compound	symmetry	case	functional	remark	result	experiment
zinc-blende GaBi	-	-	r2SCAN+rVV10	-	net spin moment 0.00 μ_B/atom	-
Y$_{3}$Cu$_{11}$	Immm	(100) facet	r²SCAN	on (100), C next to Y, H to Cu and Y	r2SCAN E$_{act}$ for surface dissociation of CH$_{4}$ (gas-phase initial state) 0.857 eV; E$_{a}$(CH$_{4}$* dissociation, r2SCAN) 1.10 eV; transition-state energy E$_{TS}$ for dissociative adsorption of CH$_{4}$ (r²SCAN) 0.86 eV	-
Ba$_{3}$MgTa$_{2}$O$_{9}$	P$\bar{3}$m1	-	r²SCAN	-	theoretical E$_{gap}$ 3.89 eV	-
RbPt5Ge3	Cmcm	-	r²SCAN	-	theoretical E$_{gap}$ 0.00 eV	-
SrPdTeO$_{6}$	P312	(11$\bar{2}$1) facet	r²SCAN	-	surface formation energy 1.28 J m⁻²	-
breyite (CaSiO$_{3}$)	-	-	r2SCAN+rVV10	-	volume per atom 12.3 Å3/atom	volume 13.26 Å³/atom (diffraction)
Sr$_{2}$CuF$_{6}$	Cmce	-	HSE	-	theoretical E$_{gap}$ 4.52 eV	-
Pd$_{5}$AuIn$_{3}$	P6$_{3}$/mcm	-	DFT-LDA	-	volume per atom 16.1 Å3/atom	-
Sr3Ga2P4	C2/c	-	r2SCAN+rVV10	-	D$_{calc}$ 3.94 g/cc; signed distance to the hull of all other phases (positive above) -15 meV per atom; atomization energy per atom 3.96 eV per atom	density 3.931 g/cm³ (monoclinic, single crystal, 200 K, X-ray density)
NaCdGe	P21/c	-	r²SCAN	-	volume per atom 23.4 Å3/atom	-
Ag16Cd7NiSi8O32	C2	-	r²SCAN	the magnetic order is undecided	largest local moment 1.59 μ_B; μ_0M_s 0.03 T; min(E$_{non}$-FM) − E$_{FM}$ 0.0 meV per magnetic atom	-
Zr(SO$_{4}$)$_{2}$	Pnma	-	r2SCAN+rVV10	-	volume per atom 11.6 Å3/atom	volume 11.60 Å³/atom (diffraction)
ZrWMo	Imma	-	r²SCAN	-	D$_{calc}$ 11.19 g/cc; signed distance to the hull of all other phases (positive above) 4 meV per atom; atomization energy per atom 6.55 eV per atom; density of states at the Fermi level 0.46 per eV per atom	-
TiRhGe	Pnma	(210) surface	r²SCAN	-	surface formation energy 1.75 J m⁻²	-
Sc$_{3}$Pt$_{5}$	P$\bar{6}$2m	-	r²SCAN	-	D$_{calc}$ 13.07 g/cc; signed distance to the hull of all other phases (positive above) 52 meV per atom; atomization energy per atom 6.25 eV per atom; density of states at the Fermi level 0.57 per eV per atom	-
ZnNi$_{4}$O$_{5}$	C2/m	-	r²SCAN	-	volume per atom 9.2 Å3/atom	-
ordered Mg$_{0.5}$Hg$_{0.5}$Te	R3m	-	r2SCAN+rVV10	-	formation energy from the elements -0.59 eV per atom	-
La$_{6}$Rh$_{3}$Pd	P2$_{1}$/m	-	GGA-PBEsol	-	weighted surface energy of the Wulff shape 0.77 J m⁻²; percentage area of the main crystallographic form in the equilibrium habit 26 %; flatness of the Wulff polyhedron 1.278; particle elongation (Gibbs–Wulff construction) 1.12; sphericity of the equilibrium crystal shape 0.91; formation energy at a particle size of 5 nm -0.393 eV per atom	-
C54 TiGe$_{2}$	-	(101) facet	r²SCAN	-	WF 4.31 eV	-
La$_{17}$CrSn$_{6}$O$_{36}$	P1	(001) facet	r²SCAN	-	surface formation energy 0.53 J m⁻²	-
anti-CdI2-type Ti2O	P-3m1	-	r²SCAN	-	shear elastic modulus 121 GPa; Young's modulus (Y) 302 GPa	-
Ca$_{8}$AlCr$_{7}$F$_{40}$	P$\bar{1}$	-	r2SCAN+U	-	volume per atom 14.0 Å3/atom	-
BaO$_{3}$	Aea2	-	HSE	-	theoretical E$_{gap}$ 4.49 eV	-
WC-type NbN	P-6m2	-	r²SCAN	-	volume per atom 10.9 Å3/atom	volume 10.44 Å³/atom (diffraction)
Cu2Cd Laves phase	P63/mmc	-	r²SCAN	-	D$_{calc}$ 9.28 g/cc; signed distance to the hull of all other phases (positive above) 10 meV per atom; atomization energy per atom 2.95 eV per atom; density of states at the Fermi level 0.33 per eV per atom	-
Ga$_{2}$TeS$_{2}$	Cc	-	the study of doping limits (r2SCAN+rVV10, against HSE06's band edges)	-	depth of the n-type pinning level below the bottom of the conduction band 0.25 eV	-
HfAs$_{2}$	Pnma	(210) facet	r²SCAN	on (210), C next to Hf, H to As and Hf	E$_{a}$(CH$_{4}$* dissociation, r2SCAN) 1.09 eV; r2SCAN E$_{act}$ for surface dissociation of CH$_{4}$ (gas-phase initial state) 0.804 eV; transition-state energy E$_{TS}$ for dissociative adsorption of CH$_{4}$ (r²SCAN) 0.80 eV	-
SrPd	Cmcm	-	r²SCAN	-	bulk modulus 43 GPa	-
hexagonal ZrO	P-62m	-	GGA-PBEsol	-	shear elastic modulus 125 GPa; Young's modulus (Y) 313 GPa	-
Ba2MgO3	C2/c	(010) surface	the study of adsorption in HSE06+D4 (starting from r2SCAN's structures)	-	F* adsorption energy ΔE$_{ads}$ (hybrid DFT, HSE06+D4) 0.192 eV	-
PbSb2O6-type SrSb$_{2}$O$_{6}$	-	-	HSE06 with spin-orbit coupling where it matters, at 300 K	-	electron density-of-states effective mass (HSE06) 0.42 m_e	-
Zr3Tc2Al	P-3m1	-	r²SCAN	-	volume per atom 18.2 Å3/atom	-